## Gd6O12Te (No. 148)
r2SCAN meta-GGA results
atomic volume: 14 Å^3/atom

## Br6CaCs2Sc (No. 187)
r2SCAN+rVV10 results
atomic volume: 34 Å^3/atom

## NH4H2PO2 (Cmme)
r2SCAN+D4 results
magnetic moment: 0.0 μB/atom

## AgFe4KO8 (No. 160)
r2SCAN+U results
calculated energy band gap: 0.4 eV

## KAgF4 (I4/mcm)
HSE06 hybrid DFT results
calculated smallest valence-to-conduction band separation at the same k-point: 3.98 eV

## AgAlTe2 (P41212)
r2SCAN meta-GGA results
ΔH_f: -0.4 eV atom⁻¹

## Gd3C2F (P-3m1)
r2SCAN meta-GGA results
atomic volume: 17 Å^3/atom

## CrMn2NaO6 (No. 15), ion: Na, by: interstitial
the learned potential PET-OMat (on structures that it relaxed and DFT didn't) results
Na interstitial migration barrier (MLIP): 0.11 eV

## RuO(PO4) (C2/c)
r2SCAN meta-GGA results
calculated density: 4.17 g/cc
energy above the lowest-energy combination of other phases: -25 meV per atom
energy of cohesion: 5.08 eV atom⁻¹

## KW2O6 (P4/mmm)
DFT (PBEsol) results
magnetic moment: 0.0 μB/atom

## TiO2 (P-31m)
r2SCANh results
calculated smallest valence-to-conduction band separation at the same k-point: 3.26 eV
calculated density: 4.38 g/cc
expt.: TiO2 (anatase, I41/amd): smallest direct gap 3.98 eV (experiment quoted from earlier work); TiO2 (α): density 4.14 g/cm³

## Co3ScSi2 (No. 191)
DFT (PBE) results
atomic volume: 13 Å^3/atom

## antiperovskite Mn3PtN (Pm-3m)
r2SCAN meta-GGA results
calculated density: 9.77 g/cc
energy above the lowest-energy combination of other phases: -47 meV per atom
energy of cohesion: 4.69 eV atom⁻¹
density of states at the Fermi energy: 0.35 per eV per atom

## Cs2AuBi (Cmme)
HSE06 hybrid DFT results
calculated smallest valence-to-conduction band separation at the same k-point: 1.45 eV

## Au2Hg3S4 (No. 68)
r2SCAN+rVV10 results
atomic volume: 25 Å^3/atom

## YbCo4P12 (Im-3)
PBEsol with Hubbard-I f levels results
calculated band gap in the Hubbard-I approximation (zero or set by a 4f level): 0.0 eV

## Ge2I6Os (No. 12)
r2SCAN+rVV10 results
calculated density: 5.97 g/cc
energy of cohesion: 2.96 eV atom⁻¹

## AgCuF3 (Imma)
r2SCAN meta-GGA results
atomic volume: 12 Å^3/atom

## CaH6NiO6 (No. 146)
r2SCAN+rVV10 results
atomic volume: 8 Å^3/atom

## KMn2PS (No. 63)
r2SCAN+rVV10 results
max. atomic moment: 3.78 Bohr magnetons
magnetization: 0.00 T
energy of the lowest non-ferromagnetic order relative to the ferromagnetic state: -583.8 meV per magnetic atom

## AgAu3LuY3 (No. 166), without spin polarization
r2SCAN meta-GGA results
atomic volume: 23 Å^3/atom

## InPt2Sc (No. 139)
r2SCAN meta-GGA results
bulk modulus K: 159 GPa

## Mn3Al8O18 (P2/c)
r2SCAN+U results
calculated smallest valence-to-conduction band separation at the same k-point: 1.41 eV

## Li4ZnF6 (C2), compare: mixture
DFT (PBEsol) results
PBEsol equilibrium volume: 9.39 Å^3/atom
formation energy calculated with the PBEsol functional: -2.758 eV atom⁻¹

## KNiP (No. 194)
r2SCAN+rVV10 results
ΔH_f: -0.3 eV atom⁻¹

## MnOPb8 (No. 8)
r2SCAN meta-GGA results
atomic volume: 27 Å^3/atom

## huanzalaite (MgO4W)
DFT (PBE) results
calculated density: 6.67 g/cc
energy above the lowest-energy combination of other phases: -91 meV per atom
energy of cohesion: 6.17 eV atom⁻¹
expt.: density 6.89 g/cm³

## KNiCrF6 (Imma)
r2SCAN+U results
atomic volume: 15 Å^3/atom

## Ba3MnO4 (No. 4)
r2SCAN+rVV10 results
magnetic moment: 0.0 μB/atom

## Al3NiPt (No. 12)
r2SCAN meta-GGA results
magnetic moment: 0.0 μB/atom

## AgBiTe2 (R-3m)
r2SCAN meta-GGA results
ΔH_f: -0.2 eV atom⁻¹

## CaGeP2 (No. 122)
r2SCAN+rVV10 results
atomic volume: 23 Å^3/atom